Computed values

Q: What does PBE+D3(BJ) give for HfSiTe in P4/nmm?
A: The volume is 20.8 Å³ per atom.
In experiments on HfSiTe (P4/nmm), the volume is 21.84 Å³/atom (diffraction).

Q: What does GFN1-xTB (tight binding) give for SiGe in R3m (+0.5% biaxial strain in the (0001) plane)?
A: The volume is 23.3 Å³ per atom.

Task: estimate the SevenNet-l3i5 (machine-learned potential) result for NbN in P6$_3$mc.
Answer: volume 13.4 Å³ per atom
When NbN (Fm-3m) is measured, the volume is 10.50 Å³/atom (diffraction).

Q: What does PBE+D3(BJ) give for CdZrO$_2$Br$_2$ in P4mm (under 2 GPa pressure)?
A: The volume is 18.1 Å³ per atom.